Calculated properties

tungsten (W) (Pm-3n); TPSS; average DOS within approximately ±0.4 eV of the Fermi level 0.434 states/eV per atom
AlFe2Pd8 (C2/m), (100) face, 6.6 Å thick layer; HSE (remark: doubtful: it includes the strain energy of another functional's geometry); surface energy σ 1.65 J m-2
Ga2Pu (Fd-3m); TM (remark: doubtful: it includes the strain energy of another functional's geometry); formation energy from the elements -0.64 eV atom⁻¹; vs experiment: Ga2Pu (P6/mmm): formation enthalpy = -189.9 kJ/mol, or -0.6562 eV/atom (solution calorimetry)
scandium(III) selenide (Sc2Se3) (C2/c); r²SCAN; unit-cell parameter a 6.745 Å; lattice parameter b 11.49 Å; lattice parameter c 6.635 Å
CoLaZn (P-62m), (10-10) face, 12.1 Å thick layer; HSE; average DOS within approximately ±0.2 eV of the Fermi level 0.406 states/eV per atom
Ge5SeSnTe5 (P1), Bi incorporated on the Ge sublattice (Bi_Ge) (site 4 of 5), sublattice concentration 1/10; r²SCAN (remark: doubtful: it includes the strain energy of another functional's geometry); substitution energy E_sub 0.43 eV
ordered Ta0.5Nb2.5Cd2 (Cmmm); GGA-PBEsol; atomic volume 18.7 Å^3/atom
ordered ZnS0.8Te0.2 (I-4); GGA-PBEsol; elastic constant C13 57.98 GPa; elastic constant C33 97.70 GPa; elastic constant C44 44.07 GPa; VRH Poisson's ratio 0.305; longitudinal wave velocity of the polycrystalline aggregate 4.941 km s⁻¹; transverse sound velocity vt of the polycrystalline aggregate 2.619 km s⁻¹
Mn3FeP2 (Pm), Cr substituting for Fe, 1 in 4; GGA-PBEsol (remark: doubtful: it relaxed to a cell whose proportions differ from the given one's by over 8%); substitution energy E_sub 0.66 eV
CGeNbZr (P-3m1), (11-20) face, 8.1 Å thick layer; r²SCAN; surface energy σ 2.18 J m-2
Sc4Nb4BiAs3 (Amm2); GGA-PBEsol; formation energy from the elements -0.76 eV atom⁻¹
zinc hexafluorotitanate (ZnTiF6) (R-3); GGA-PBEsol; unit-cell parameter a 5.321 Å; lattice parameter c 13.45 Å; mass density 3.433 g/cm3; mean nearest-neighbour (NN) spacing 1.888 Å; shortest interatomic distance 1.869 Å